Calculated properties

| Compound | Space group | System | Theory | Remark | Result | measured |
|---|---|---|---|---|---|---|
| Zn4CdS3Se2 | R3m | - | DFT-PBEsol | - | lowest optical phonon at the zone centre (negative if imaginary) 35.78 cm⁻¹ | - |
| CdPb6STe6 | R3m | +0.75% biaxial strain in the (0001) plane | DFT-PBEsol | - | energy relative to the unstrained cell 0.693 meV/atom; mean in-plane stress, positive in tension 0.471 GPa | - |
| InBa2O3F | P4/nmm | +1% biaxial strain in the (001) plane | GW (G₀W₀@HSE06) | - | computed band gap 4.2 eV | unstrained InBa2O3F (P4/nmm): band gap = 4.28 eV (powder, diffuse reflectance) |
| thallium magnesium fluoride Tl2MgF4 | I4/mmm | - | DFT-HSE06 | - | volume 17 Å³/atom | - |
| cadmium magnesium telluride Cd4MgTe5 | R3m | - | DFT-PBEsol | - | mean electron effective mass 0.08 m_e | - |
| Mo4ZnAlC2 | P-6m2 | - | optB88-vdW | doubtful: it includes the strain energy of another functional's geometry | formation energy -0.1 eV/atom | - |
| A15 V3Ge | - | +2.4% uniaxial strain along [110] | HISS | - | computed band gap 0.0 eV | unstrained V3Ge (A15, Pm-3n): band gap = 0 eV (a metal, no gap) |
| Mg-Co-Zn-Cu compound Mg2CoZn2Cu | C2/m | - | DFT-HSE06 | - | lowest optical phonon at the zone centre (negative if imaginary) 92.06 cm⁻¹ | - |
| chalcopyrite InCuTe2 | - | - | DFT-HSE06 | - | volume 31 Å³/atom | volume = 29.33 Å³/atom (diffraction) |
| CaF2-type CoSi2 | - | +6.75% shear strain between [110] and [001] | DFT-r2SCAN | - | density of states within about 0.2 eV of the Fermi level 0.335 states/eV per atom; mean Fermi velocity 7.459 10⁵ m/s; energy relative to the unstrained cell 18.11 meV/atom; shear stress 6.738 GPa | - |
| Mg4Sb2O | I4/mmm | - | TPSS | - | computed smallest direct gap 0.962 eV | - |
| Hf-Ti-Au compound HfTiAu2 | P4mm | at 10 GPa | DFT (LDA) | - | density of states within about 0.2 eV of the Fermi level 0.481 states/eV per atom; mean Fermi velocity 4.633 10⁵ m/s | - |
| scandium tantalum carbide ScTaC2 | R3m | - | OFR2 | - | formation energy -0.5 eV/atom | - |
| hafnium molybdenum carbide HfMoC2 | P6_3/mmc | - | SG4 | - | volume 11 Å³/atom | - |
| Zn2GeSiP4 | I-4 | - | r²SCAN+D3(BJ) | - | computed smallest direct gap 1.628 eV | - |
| rubidium lithium tungsten oxide RbLiWO4 | I-4 | -1.2% uniaxial strain along [001] | DFT-r2SCAN | - | energy relative to the unstrained cell 0.196 meV/atom; uniaxial stress, positive in tension -0.297 GPa | - |